Cu3BaO4 (Cmmm, No. 65), biaxially strained by +3% in the (001) plane, cell otherwise fixed
functional: GGA-PBE
electronic density of states near the Fermi level (within about 0.2 eV): 0.407 states/eV per atom
energy relative to the unstrained structure: 28.71 meV/atom
mean in-plane normal stress in the tension-positive convention: 9.141 GPa

β-iron monoboride, +1.6% biaxial strain parallel to (001)
functional: BLYP
electronic density of states near the Fermi level (within about 0.2 eV): 0.813 states/eV per atom
near-E_F spin polarization: -74.80 %
largest atomic spin magnetic moment: 1.202 Bohr magnetons
expt.: unstrained FeB (Pnma): ordered moment 1.1 μB (for Fe, 4 K, magnetisation)

Ag2Y (I4/mmm, No. 139), [110]–[001] shear strain: +0.75%
functional: GGA-PBE
electronic density of states near the Fermi level (within about 0.2 eV): 0.428 states/eV per atom
Fermi velocity averaged over the Fermi surface: 5.566 10⁵ m/s
energy relative to the unstrained structure: 0.104 meV/atom
σ_shear: 0.215 GPa

CuInO (Cmme, No. 67)
functional: GGA-PBEsol
remark: doubtful
electronic density of states near the Fermi level (within about 0.2 eV): 0.110 states/eV per atom

Hf3BC2 (I4/mmm, No. 139), P = 4 GPa
functional: GGA-PBE
electronic density of states near the Fermi level (within about 0.2 eV): 0.265 states/eV per atom

Zr2Mo3C3Sn2 (P3m1, No. 156)
functional: WC
electronic density of states near the Fermi level (within about 0.2 eV): 0.673 states/eV per atom

Ti3Hf2N5 (C2/m, No. 12), +2.25% uniaxial deformation along [001]
functional: rSCAN
electronic density of states near the Fermi level (within about 0.2 eV): 0.383 states/eV per atom

CdAg3 (P63/mmc, No. 194)
functional: GGA-PBEsol
electronic density of states near the Fermi level (within about 0.2 eV): 0.226 states/eV per atom

alpha-tin (Fd-3m, No. 227)
functional: GGA-PBEsol
electronic density of states near the Fermi level (within about 0.2 eV): 0.072 states/eV per atom
Voigt–Reuss–Hill shear modulus: 21.11 GPa
Young's modulus (Voigt–Reuss–Hill average): 54.21 GPa
elastic constant C11: 61.85 GPa
elastic constant C12: 31.84 GPa
elastic constant C44: 26.53 GPa
expt.: C11 69 GPa (semiconducting form), C12 29 GPa (diamond), C44 36.2 GPa (semiconducting form); Sn (I41/amd): Young's modulus 45 GPa (approximate); Sn (β (tetragonal), I41/amd): shear modulus 20.6 GPa

NiRu (P2/m, No. 10)
functional: AM05
electronic density of states near the Fermi level (within about 0.2 eV): 1.408 states/eV per atom

MoNb2N3 (P-6m2, No. 187), P = 4 GPa
functional: GGA-PBE
electronic density of states near the Fermi level (within about 0.2 eV): 0.364 states/eV per atom

L12 Co3Ti
functional: GGA-PBEsol
electronic density of states near the Fermi level (within about 0.2 eV): 1.323 states/eV per atom
Fermi velocity averaged over the Fermi surface: 2.384 10⁵ m/s
Voigt–Reuss–Hill shear modulus: 120.3 GPa
Young's modulus (Voigt–Reuss–Hill average): 309.4 GPa
elastic constant C11: 336.0 GPa
elastic constant C12: 193.7 GPa

AlAgCo2 (P-6m2, No. 187)
functional: MS2
electronic density of states near the Fermi level (within about 0.2 eV): 0.509 states/eV per atom
Fermi velocity averaged over the Fermi surface: 3.993 10⁵ m/s
near-E_F spin polarization: -26.73 %
largest atomic spin magnetic moment: 1.517 Bohr magnetons

InCu2 (Amm2, No. 38)
functional: PBE+D3(BJ)
electronic density of states near the Fermi level (within about 0.2 eV): 0.298 states/eV per atom

Al4CoMo (R-3m, No. 166)
functional: GGA-PBE
electronic density of states near the Fermi level (within about 0.2 eV): 0.566 states/eV per atom

Nb2TiN3 (I4/mmm, No. 139), in the HfNb2N3 lattice
functional: rev-vdW-DF2
electronic density of states near the Fermi level (within about 0.2 eV): 0.554 states/eV per atom

NiCoGeSi (P21, No. 4), -2% biaxial strain parallel to (001)
functional: GGA-PBE
electronic density of states near the Fermi level (within about 0.2 eV): 0.423 states/eV per atom

antiperovskite Sc3InN (Pm-3m), +1% biaxial strain in the (001) plane, other dimensions held
functional: MS2
electronic density of states near the Fermi level (within about 0.2 eV): 0.504 states/eV per atom

HfTaCN (P4/mmm)
functional: GGA-PBEsol
electronic density of states near the Fermi level (within about 0.2 eV): 0.313 states/eV per atom
Fermi velocity averaged over the Fermi surface: 9.087 10⁵ m/s
polarization-averaged intraband plasma energy: 8.005 eV
ab-plane unscreened plasma frequency: 7.964 eV
c-axis Drude plasma frequency: 8.088 eV
ρ_0λ averaged over transport directions: 7.332 10⁻¹⁶ Ω m²

ZnSiN2 (zinc silicon nitride) (P-6m2, No. 187)
functional: r2SCAN meta-GGA
electronic density of states near the Fermi level (within about 0.2 eV): 0.255 states/eV per atom
Fermi velocity averaged over the Fermi surface: 5.135 10⁵ m/s

Y2AgGe2 (P4/mbm, No. 127), +1% biaxial strain parallel to (100)
functional: GGA-PBE
remark: doubtful: the average over energy may be far from the value at the Fermi level itself, and can even change the other way
electronic density of states near the Fermi level (within about 0.2 eV): 0.508 states/eV per atom

NaCl-type indium arsenide
functional: DFT-LDA
electronic density of states near the Fermi level (within about 0.2 eV): 0.569 states/eV per atom
Fermi velocity averaged over the Fermi surface: 8.499 10⁵ m/s

Ni6FeMn (Pmm2, No. 25)
functional: DFT-LDA
electronic density of states near the Fermi level (within about 0.2 eV): 1.111 states/eV per atom
near-E_F spin polarization: -25.47 %
largest atomic spin magnetic moment: 2.780 Bohr magnetons

MoWP2I2 (P-6m2, No. 187), in the WMoAs2I2 lattice
functional: DFT-LDA
electronic density of states near the Fermi level (within about 0.2 eV): 0.918 states/eV per atom